[r²SCAN+rVV10] β-germanium disulfide (P2_1/c), no spin: formation enthalpy = -0.39 eV per atom; vs lab value: GeS2 (P21/c): formation enthalpy = -125 kJ/mol (at 298 K, by fluorine bomb calorimetry)